cubic CsPbF3 (Pm-3m) by r2SCAN -> volume per atom 23 Å3/atom [experiment: volume = 22.12 Å³/atom (diffraction)]
CaTiO3 (Pnma) by MACE-MPA-0 (machine-learned potential) -> volume per atom 11 Å3/atom [experiment: volume = 11.17 Å³/atom (298 K, diffraction)]
GdO2 (Fm-3m), at 4 GPa by PBEsol -> volume per atom 13 Å3/atom
Ga2AlP2As (P3m1), -2% uniaxial strain along [1-100] by MACE-MPA-0 (machine-learned potential) -> volume per atom 22 Å3/atom
In5P4As (R3m), -1.5% biaxial strain in the (0001) plane by GFN1-xTB (tight binding) -> volume per atom 26 Å3/atom
Cd6S3Se2Te (Cm) by LDA -> volume per atom 27 Å3/atom
Li4Mg2PbSn (R-3m), -1.5% uniaxial strain along [0001] by r2SCAN -> volume per atom 19 Å3/atom
Cs4TiSnCl12 (P4/mmm), at 2 GPa by LDA -> volume per atom 25 Å3/atom
Li2MgPb (P63/mmc) by PBEsol -> volume per atom 22 Å3/atom [experiment: Li2MgPb (Fm-3m): volume = 19.49 Å³/atom (diffraction)]
Ni3O4 spinel, +1% biaxial strain in the (001) plane by PET-OMat-S (machine-learned potential) -> volume per atom 10 Å3/atom
PdNi3Sn2Si2 (Pm), -1.5% biaxial strain in the (001) plane by WC -> volume per atom 15 Å3/atom
Ce2SnSiO8 (I-4m2), +1% biaxial strain in the (110) plane by SevenNet-0 (machine-learned potential) -> volume per atom 14 Å3/atom
BaCaSb4 (Pm), -2% biaxial strain in the (100) plane by PBEsol -> volume per atom 30 Å3/atom
GaAlSb2 (Cm) by LDA -> volume per atom 28 Å3/atom
HfZrO4 (P-4m2) by LDA -> volume per atom 11 Å3/atom
Sn2SiGeO8 (Cmmm), at 2 GPa by rigid-ion Morse (force field) -> volume per atom 10 Å3/atom